When TlScF4 (P4/mmm) (uniaxial strain ∥ [001]: +1%) is calculated with GGA-PBEsol, the lowest optical-branch frequency at the BZ center (negative for an imaginary mode) is -65.78 1/cm, the mean electronic dielectric constant ε∞ is 2.767, the static refractive index n(0) averaged over directions is 1.663 and the ne − no is -0.026.
When hexagonal ZnTe (P63mc) is calculated with PBE+SOC, the conduction-band effective mass is 0.08 mₑ. In the lab, ZnTe (phase not stated) shows an electron mass of 0.122 m_e (3.5 K, cyclotron resonance).
When PdCoAl4 (R-3m) (at 10 GPa) is calculated with rVV10, the mean atomic volume is 15.3 A^3/atom.
We ran WC on GaAlO3 (Pm-3m) and found that its electronic density of states near the Fermi level (within about 0.2 eV) is 0.457 states/eV per atom.
When Zn2SeTe (P-4m2) is calculated with GLLB-SC, the calculated Eg (direct) is 1.575 eV. In experiments on ZnSe0.5Te0.5 (alloy, F-43m), the band gap is 2.12 eV.
We ran GGA-PBE on a 2D sheet of AlN and found that its IP is 5.32 eV.
When HfB12 (Fm-3m) is calculated with GGA-PBE (remark: doubtful: it includes the strain energy of another functional's geometry), the E_f is -0.19 eV/atom.
We ran DFT-LDA on Zr2Ga3Al3 (P-4m2) and found that its mean atomic volume is 16.3 A^3/atom.
We ran HSE on HfVSe4 (Cmmm) (+2% uniaxial strain along [100]) (remark: doubtful: the run may have ended in a false, metastable or unconverged electronic or spin state) and found that its highest spin magnetic moment among all atomic sites is 1.757 μB.
When Hf2S3Se (P3m1) (fixed Mo2S3Se cell) is calculated with PBE+D3(BJ), the average nearest-neighbor distance is 2.497 angstrom and the average distance from the Hf site to its 6 nearest neighbors is 2.516 angstrom.
We ran PBE+D3(BJ) on ZrTiS2Se2 (P3m1) (-4.5% (0001) biaxial strain) (remark: without LO-TO splitting) and found that its maximum zone-center phonon frequency (no LO-TO splitting) is 378 1/cm.
When Ba2ZrSnO6 (P4/mmm) is calculated with AM05, the calculated Eg (direct) is 3.167 eV. When BaZr0.5Sn0.5O3 (alloy, Pm-3m) is measured, the band gap is 4.2 eV (UV-vis diffuse reflectance at room temperature).
We ran GGA-PBEsol on Ti4Al2CN (P-3m1) (-1.5% biaxial strain in the (0001) plane) and found that its strain perpendicular to the (0001) plane is 0.901 %.
When alpha-Sn (Fd-3m) (+1.5% biaxial strain in the (001) plane, other dimensions held) is calculated with GFN1-xTB (tight binding), the strain-induced change in total energy is 5.863 meV/atom and the avg. in-plane stress (+ = tension) is 1.766 GPa.
We ran optB88-vdW on A15 Zr3Au (Pm-3n) (+2% biaxial strain in the (110) plane) and found that its electronic density of states near the Fermi level (within about 0.2 eV) is 1.137 states/eV per atom.
We ran GGA-PBE on NiAs-type AuSn (+1% (10-10) biaxial strain) and found that its electronic density of states near the Fermi level (within about 0.2 eV) is 0.328 states/eV per atom and its Fermi velocity averaged over the Fermi surface is 11.23 10⁵ m/s.